Calculated properties

At the PBE level, MnS2 (Pnnm) shows a length of lattice vector a of 4.682 Å, a b of 5.563 Å, a unit cell dimension c of 3.265 Å, a density of 4.649 g/cm^3, a mean nearest-neighbour (NN) spacing of 2.247 Å and a minimum distance from S to its nearest neighbors of 2.247 Å. Experimentally, MnS2 (Pa-3) has a density of 3.46 g/cm³.

At the PBEsol level, Na2Ba2H3F3 (No. 115) (at 12 GPa) shows a length of lattice vector a of 3.963 Å, a unit cell dimension c of 7.873 Å, a density of 5.112 g/cm^3, a mean nearest-neighbour (NN) spacing of 2.113 Å, a minimum distance from F to its nearest neighbors of 1.986 Å and a first-shell F bond distance (max.) of 2.041 Å.

At the PBEsol level, a sheet of Nb2SeTe3 shows a length of lattice vector a of 3.541 Å, a b of 6.210 Å, a mean nearest-neighbour (NN) spacing of 2.667 Å, a vertical height h between the lowest and highest atoms of 3.763 Å, a minimum distance from Se to its nearest neighbors of 2.558 Å and a first-shell Se bond distance (max.) of 2.559 Å.

At the r2SCAN level, Au5Sn (R32) (+1.5% biaxial strain in the (0001) plane) (remark: doubtful: the k-mesh, or the interpolation on it, may be too coarse) shows a length of lattice vector a of 5.194 Å, a unit cell dimension c of 14.34 Å, a density of 16.41 g/cm^3, a mean nearest-neighbour (NN) spacing of 2.929 Å, a minimum distance from Sn to its nearest neighbors of 2.960 Å and a first-shell Sn bond distance (max.) of 2.999 Å. Measurements on unstrained Au5Sn (ζ', hcp, R32) find a density of 17.08 g/cm³. Measurements on unstrained Au5Sn (R32) find a = 5.092, c = 14.333 Å (diffraction).

At the r2SCAN level, PdPt2NiSi4 (Pm) (at 2 GPa) shows a length of lattice vector a of 5.439 Å, a b of 3.501 Å, a unit cell dimension c of 5.924 Å, a density of 9.828 g/cm^3, a mean nearest-neighbour (NN) spacing of 2.368 Å and a minimum distance from Pt to its nearest neighbors of 2.399 Å.

At the PBEsol level, hexagonal delafossite CuScO2 (-3% biaxial strain in the (0001) plane) shows a length of lattice vector a of 3.103 Å, a unit cell dimension c of 11.49 Å, a density of 4.867 g/cm^3, a mean nearest-neighbour (NN) spacing of 1.885 Å, a minimum distance from Sc to its nearest neighbors of 2.079 Å and a first-shell Sc bond distance (max.) of 2.079 Å. Experiment gives unstrained CuScO2 (delafossite, 2H, P63/mmc) a = 3.223, c = 11.413 Å.

At the PBE+D3(BJ) level, Sb4Se3SI4 (No. 6) (-1% uniaxial strain along [100]) shows a length of lattice vector a of 8.501 Å, a b of 4.100 Å, a unit cell dimension c of 10.36 Å, a density of 5.809 g/cm^3, a mean nearest-neighbour (NN) spacing of 2.793 Å and a minimum distance from Se to its nearest neighbors of 2.641 Å.

According to PBEsol, Na4LiF5 (R-3m) (-0.5% uniaxial strain along [0001]) has a length of lattice vector a of 3.200 Å, a unit cell dimension c of 39.21 Å, a density of 2.777 g/cm^3, a mean nearest-neighbour (NN) spacing of 2.250 Å, a minimum distance from Na to its nearest neighbors of 2.294 Å and a first-shell Na bond distance (max.) of 2.295 Å.